B3 hafnium(III) nitride | GGA-PBEsol | atomic volume 14.4 Å³ per atom; vs experimental value: HfN (Fm-3m): volume = 11.53 Å³/atom (diffraction)
monoclinic Al1 As2 Li1 O7 (C2) | MACE-MPA-0 (machine-learned potential) | atomic volume 11.4 Å³ per atom